{"compound": "Nb2MoAl", "space_group": "No. 40", "system": "at the lattice parameters of W2MoAl", "method": "r2SCAN", "remark": "doubtful", "electron-phonon coupling constant λ": 1.335, "electrons' mean free path at 300 K [nm]": 1.231}
{"compound": "TaMoAs2", "space_group": "No. 44", "system": "biaxial ε∥ = +2%, (100) plane", "method": "r2SCAN", "electron-phonon coupling constant λ": 0.316, "electrons' mean free path at 300 K [nm]": 6.969}
{"compound": "rock-salt NbC", "space_group": "Fm-3m", "system": "+2% biaxial strain in the (110) plane", "observed": "unstrained NbC (rock salt, Fm-3m): electron–phonon coupling constant 0.6 (powder, by McMillan's formula, specific heat and Tc with McMillan formula)", "method": "r2SCAN", "remark": "doubtful", "electron-phonon coupling constant λ": 1.284, "electrons' mean free path at 300 K [nm]": 2.386}
{"compound": "CuAl3", "space_group": "No. 13", "method": "r2SCAN", "electron-phonon coupling constant λ": 0.390, "electrons' mean free path at 300 K [nm]": 15.39}